Within HSE06 hybrid DFT, W_Ag in 2H-silver aluminium oxide (1 of 8 replaced) is found to have a calculated widest gap near the Fermi level of 0.483 eV and a calculated gap between filled and empty levels of 0.000 eV. Experiment gives undoped AgAlO2 (β, cristobalite type) a band gap of 2.95 eV.
Within DD-r2SCANH, a neutral P-on-Sb antisite (next to 3 Al and 1 In) in In2Al5P4Sb3 (space group Cm) (70-atom cell) is found to have a calculated widest gap near the Fermi level of 1.283 eV and a calculated gap between filled and empty levels of 1.283 eV.
Sn_In in a sheet of In₂Po₅ (1 of 10 replaced) was studied in DFT (PBEsol), where its calculated widest gap near the Fermi level equals 0.297 eV and its calculated gap between filled and empty levels equals 0.000 eV.
Within r2SCAN meta-GGA, Engel's salt (KMgH₉C₂O₁₀) is found to have a calculated widest gap near the Fermi level of 5.792 eV and a calculated gap between filled and empty levels of 5.792 eV.
Within HSE06 hybrid DFT, neutral V_Ba (site 1 of 3) in Ba₃MgTaNbO₉ (space group P3m1) (supercell size: 30 atoms) is found to have a calculated widest gap near the Fermi level of 3.366 eV, a calculated gap between filled and empty levels of 0.000 eV, a net spin moment of the cell of 2 μB and a largest spin moment on one atom of 0.537 μB.
Bi_Ta in zinc tantalate (ZnTa₂O₆) (space group P4₂/mnm) (1 of 8 replaced) was studied in DFT (PBEsol), where its calculated widest gap near the Fermi level equals 1.423 eV and its calculated gap between filled and empty levels equals 1.423 eV. Experiment gives undoped ZnTa2O6 (Pbcn) a band gap of 4.36 eV.
AcZnPO (space group P4/nmm) was studied in optB88-vdW, where its calculated widest gap near the Fermi level equals 0.398 eV and its calculated gap between filled and empty levels equals 0.398 eV.
CsFeMo₂O₈ (space group P-3m1) was studied in r2SCAN meta-GGA (remark: not the ground state), where its calculated widest gap near the Fermi level equals 1.955 eV and its calculated gap between filled and empty levels equals 1.955 eV.
Within DFT (PBEsol), Ir_Mg in MgCu₂SiS₄ (space group Pmn2₁) (1 of 4 replaced) (remark: doubtful) is found to have a calculated widest gap near the Fermi level of 0.742 eV. In experiments on undoped MgCu2SiS4 (Pmn21), the band gap is 3.2 eV (powder, UV/Vis/NIR diffuse reflectance).
Within HSE06 hybrid DFT, Fe_Zn (next to 4 Se) in HgZn₂Se₂Te (space group P3m1) (1 of 8 replaced) (remark: doubtful) is found to have a calculated widest gap near the Fermi level of 0.982 eV.
Within HSE06 hybrid DFT, Sb_Se in ordered CdSe₀.₄Te₀.₆ (space group Cm) (1 of 6 replaced) is found to have a calculated widest gap near the Fermi level of 0.996 eV and a calculated gap between filled and empty levels of 0.000 eV. As measured, undoped CdSe0.4Te0.6 (alloy) has a band gap of 1.32 eV (minimum of gap versus composition).
Within HSE06 hybrid DFT, neutral V_F (site 1 of 3) in MgSnFeF₆ (space group C2) (supercell size: 27 atoms) (remark: doubtful) is found to have a calculated widest gap near the Fermi level of 1.998 eV.
Within HSE06 hybrid DFT, chalcopyrite cadmium germanium diphosphide is found to have a calculated widest gap near the Fermi level of 1.671 eV and a calculated gap between filled and empty levels of 1.671 eV. In the lab, it shows a band gap of 1.8 eV.
Within HSE06+D3(BJ), neutral V_S in GaAlSeS (space group P3m1) (supercell size: 36 atoms) is found to have a calculated widest gap near the Fermi level of 1.351 eV and a calculated gap between filled and empty levels of 1.351 eV.
Within HSE06 hybrid DFT, Au_Si in alpha-quartz silicon(IV) oxide (16.7% Au substitution) is found to have a calculated widest gap near the Fermi level of 2.617 eV, a calculated gap between filled and empty levels of 1.319 eV, a net spin moment of the cell of 1 μB and a largest spin moment on one atom of 0.292 μB. Experiment gives undoped SiO2 (quartz, P3121) a band gap of 9.0 eV (approximate).
Neutral V_Cl (site 2 of 2) in K₂TlCl₃ (space group Immm) (supercell size: 30 atoms) was studied in TPSSh, where its calculated widest gap near the Fermi level equals 2.927 eV, its calculated gap between filled and empty levels equals 1.082 eV, its net spin moment of the cell equals 1 μB and its largest spin moment on one atom equals 0.103 μB.
Within HSE06 hybrid DFT, F_O in SrHOBr (space group P6₃mc) (1 of 8 replaced) is found to have a calculated widest gap near the Fermi level of 5.221 eV and a calculated gap between filled and empty levels of 0.000 eV.
Si_V in Sr₃MgV₂O₉ (space group P-3m1) (1 of 6 replaced) was studied in HSE06 hybrid DFT, where its calculated widest gap near the Fermi level equals 1.637 eV, its calculated gap between filled and empty levels equals 0.658 eV, its net spin moment of the cell equals 1 μB and its largest spin moment on one atom equals 0.161 μB.
Cd substituting for Hg (3-fold site) in BaHgSe2 (space group Pmc21) (12.5% Cd) was studied in HSE06 hybrid DFT, where its calculated widest gap near the Fermi level equals 1.653 eV and its calculated gap between filled and empty levels equals 1.653 eV. Experimentally, undoped BaHgSe2 (Pmc21) has a band gap of 1.56 eV (optical diffuse reflectance spectroscopy).
K₃CaHP₂O₈ (space group C2/m) was studied in mBEEF, where its calculated widest gap near the Fermi level equals 6.127 eV and its calculated gap between filled and empty levels equals 6.127 eV.
Within HSE06 hybrid DFT, neutral V_B in Ga₂Al₃BN₆ (space group R3) (supercell size: 48 atoms) is found to have a calculated widest gap near the Fermi level of 2.747 eV, a calculated gap between filled and empty levels of 1.171 eV, a net spin moment of the cell of 3 μB and a largest spin moment on one atom of 0.563 μB.
Sn_Al in ScInAlN₃ (space group P2/m) (1 of 4 replaced) was studied in DFT (PBEsol), where its calculated widest gap near the Fermi level equals 0.424 eV and its calculated gap between filled and empty levels equals 0.000 eV.
Li20Ga4SeS15 (space group Cm) was studied in HSE06 hybrid DFT, where its calculated widest gap near the Fermi level equals 3.862 eV and its calculated gap between filled and empty levels equals 3.862 eV.
Within HSE12s, neutral Zn_Ni (site 1 of 2) in Ni₄ZnO₅ (space group C2/m) (supercell size: 30 atoms) (remark: not the ground state) is found to have a calculated widest gap near the Fermi level of 3.871 eV, a calculated gap between filled and empty levels of 3.871 eV, a net spin moment of the cell of 22 μB and a largest spin moment on one atom of 1.803 μB.